r2SCAN meta-GGA run on Dy₃Ni₃Ga₈ [Immm], (100) surface plane, no spin finished: work function Φ = 4.1 eV
r2SCAN meta-GGA run on TmCo₂Ge₂ [I4/mmm], (001) surface plane finished: work function Φ = 3.0 eV
r2SCAN meta-GGA run on Ni₄SnGe₃ [P2₁/m], (103) surface plane, no spin finished: work function Φ = 4.5 eV
r2SCAN meta-GGA run on DyNiGe₂ [Cmcm], (001) surface plane, no spin finished: work function Φ = 4.1 eV
r2SCAN meta-GGA run on B2 YPd, (211) surface plane finished: work function Φ = 3.1 eV
r2SCAN meta-GGA run on NbV [Pm3̄m], (210) surface plane finished: work function Φ = 3.9 eV
r2SCAN meta-GGA run on YNiGe [Pnma], (101) surface plane, no spin finished: work function Φ = 3.0 eV
r2SCAN meta-GGA run on Os3PtAl4 [P4/mmm], (104) surface finished: work function Φ = 5.0 eV
r2SCAN meta-GGA run on Ta₂Cu [I4/mcm], (111) surface plane finished: work function Φ = 4.2 eV
DFT (PBEsol) run on B2 RuSi, (110) surface plane finished: work function Φ = 5.0 eV
r2SCAN meta-GGA run on Sc5Se4 [I4/m], (210) surface finished: work function Φ = 3.0 eV
r2SCAN meta-GGA run on CaPd₅Ge₂ [Immm], (121) surface plane finished: work function Φ = 4.4 eV
r2SCAN+rVV10 run on moncheite (PtTe₂), (0001) surface plane finished: work function Φ = 4.5 eV [experiment: PtTe2 (1T, P-3m1): work function 4.65 eV (single crystal, (001) face, ultraviolet photoelectron spectroscopy)]
r2SCAN meta-GGA run on half-Heusler MgCuSn, (100) surface plane finished: work function Φ = 4.1 eV
r2SCAN meta-GGA run on SrCu4As2 [R-3m], (10-14) surface finished: work function Φ = 3.8 eV
r2SCAN meta-GGA run on LaMo6S8 [R-3], (01-12) surface finished: work function Φ = 5.1 eV
r2SCAN meta-GGA run on Fe3Ge2 [R-3m], (10-11) surface finished: work function Φ = 4.6 eV
r2SCAN meta-GGA run on ScMg3Au2 [Pmc21], (010) surface finished: work function Φ = 3.6 eV
DFT-LDA run on Sc₃Ag₄Al₄ [Immm], (001) surface plane finished: work function Φ = 4.0 eV
RPBE run on SrRhSn4 [Cmcm], (010) surface finished: work function Φ = 4.0 eV
r2SCAN meta-GGA run on Dy₅Hg₂Sn [I4/mcm], (001) surface plane finished: work function Φ = 3.8 eV
r2SCAN meta-GGA run on LaNiGa₂ [Cmmm], (001) surface plane, no spin finished: work function Φ = 2.9 eV
r2SCAN meta-GGA run on La2Ni4CuGe3 [P-4m2], (112) surface, no spin finished: work function Φ = 3.6 eV
r2SCAN meta-GGA run on Pd₅AgP [P4/mmm], (101) surface plane finished: work function Φ = 4.5 eV
r2SCAN meta-GGA run on Ti2MoGe2 [P4/mbm], (211) surface finished: work function Φ = 4.3 eV
r2SCAN meta-GGA run on Zr2V2C3 [C2/m], (001) surface finished: work function Φ = 4.0 eV
r2SCAN meta-GGA run on D019 Mn3Ga [P63/mmc], (10-10) surface finished: work function Φ = 4.3 eV
r2SCAN meta-GGA run on LaIn4 [Imma], (105) surface finished: work function Φ = 3.7 eV
r2SCAN+rVV10 run on Sc₂IrAg [Fm3̄m], (111) surface plane finished: work function Φ = 3.5 eV
r2SCAN meta-GGA run on Y₅Sn₄ [Pnma], (101) surface plane finished: work function Φ = 3.9 eV
r2SCAN meta-GGA run on NbNiAl [Amm2], (010) surface plane finished: work function Φ = 4.5 eV
r2SCAN meta-GGA run on Hf₂Ti₃Si₄ [P4₁2₁2], (100) surface plane finished: work function Φ = 4.2 eV